[DFT (PBE)] GeTe, sheet: IP = 4.47 eV
[DFT (PBEsol)] SiSe₂ in C2, biaxial ε_∥ = +1%, (001) plane: longest Si bond length in the first coordination shell = 2.330 angstrom, out-of-plane strain ε_⊥ for the (001) orientation = -0.444 %
[DFT (PBE)] B4 ZnO, ε = +1% along [0001], all other strain components zero (remark: doubtful): static dielectric constant ε_0 = 11.4 [experiment: unstrained ZnO (wurtzite, P63mc): static permittivity 9]
[DFT (PBEsol)] hexagonal CdTe, at a pressure of 1.5 GPa: theoretical minimum vertical band gap = 0.809 eV [experiment: CdTe (P63mc): band gap 1.47 eV (film, UV-Vis absorption)]
[DFT (PBEsol)] TiS2, sheet: a-axis length = 3.289 angstrom, mean distance to the closest neighbouring atom = 2.424 angstrom, geometric thickness (center to center of the outermost atoms) = 3.014 angstrom
[PBE+D3(BJ)] V2WMoS8 in Pmm2, -0.75% biaxial strain in the (010) plane: longest Mo bond length in the first coordination shell = 2.385 angstrom, out-of-plane strain ε_⊥ for the (010) orientation = 0.275 %
[DFT (PBE)] Al₂GaInO₆ in R3, biaxial ε_∥ = +1.6%, (0001) plane: volume per atom = 10.2 Å^3/atom
[PBE+rVV10L] ZrTiS₄ in P-6m2: theoretical E_g = 0.00 eV
[PBE0+D3(BJ)] Zn₃MgO₄ in P3m1: theoretical minimum vertical band gap = 3.535 eV [experiment: Zn3MgO4 (alloy, P63mc): band gap 3.83 eV (film, optical absorption)]
[DFT (PBEsol)] RuO2 in P42/mnm, +1.2% biaxial strain in the (001) plane: a-axis length = 4.522 angstrom, length of lattice vector c = 3.065 angstrom, mass density = 7.051 g/cm^3, mean distance to the closest neighbouring atom = 1.949 angstrom, shortest bond length from O to its first coordination sphere = 1.949 angstrom, longest O bond length in the first coordination shell = 1.977 angstrom [experiment: unstrained RuO2 (tetragonal, P42/mnm): a = 4.51, c = 3.11 Å, density 6.97 g/cm³ (relative density)]
[SevenNet-l3i5 (machine-learned potential)] Pb2ZrTiO6 in Pmm2: heat of formation = -2.37 eV per atom
[rev-vdW-DF2] AlB₂As₃ in Fmm2: mass density = 3.518 g/cm^3, mean distance to the closest neighbouring atom = 2.021 angstrom, a-axis length = 3.574 angstrom, b = 7.568 angstrom, length of lattice vector c = 19.08 angstrom, mean distance between the As site and its first-shell neighbors = 1.995 angstrom
[DFT (PBEsol)] NbTiSr₂O₆ in P4/mmm: mass density = 5.510 g/cm^3, mean distance to the closest neighbouring atom = 2.124 angstrom, a-axis length = 3.959 angstrom, length of lattice vector c = 7.923 angstrom, mean bond length between the Nb site and its 6 nearest neighbours = 1.983 angstrom
[optB88-vdW] SnSbBr in P3m1 (remark: doubtful): mean density of states in a window of roughly ±0.2 eV centred on E_F = 0.368 states/eV per atom
[DFT-LDA] Pb2CaWO6 in Fm-3m (remark: doubtful): CBM effective mass = 0.29 m₀
[DFT (PBEsol)] HfTiN in Cmmm: a-axis length = 6.948 angstrom, b = 7.491 angstrom, length of lattice vector c = 3.122 angstrom, mass density = 9.824 g/cm^3, mean distance to the closest neighbouring atom = 2.119 angstrom, shortest bond length from N to its first coordination sphere = 2.084 angstrom
[MACE-MPA-0 (machine-learned potential)] RuZrSr₂O₆ in I4/m, biaxial ε_∥ = +2%, (001) plane: volume per atom = 13.8 Å^3/atom
[r2SCAN+D3(BJ)] AgNO2 in Imm2: directional harmonic mean hole mass ⟨1/m_h*⟩⁻¹ = 1.610 m₀
[r2SCAN meta-GGA] GaBP₂ in R3m: volume per atom = 16.0 Å^3/atom
[DFT (PBEsol)] MoTi₃S₂Se₆ in P3m1: mean density of states in a window of roughly ±0.4 eV centred on E_F = 0.339 states/eV per atom
[DFT (PBE)] AlGa₄N₅ in R3m: directional harmonic mean hole mass ⟨1/m_h*⟩⁻¹ = 0.426 m₀
[DFT (PBEsol)] L10 CoPt in P4/mmm: volume per atom = 12.9 Å^3/atom [experiment: volume 13.34 Å³/atom (diffraction)]
[DFT (PBEsol)] AlB₄P₅ in Cm: heat of formation = -0.32 eV per atom
[CHGNet 0.3.0 (machine-learned potential)] RuWO5 in Amm2: volume per atom = 13.5 Å^3/atom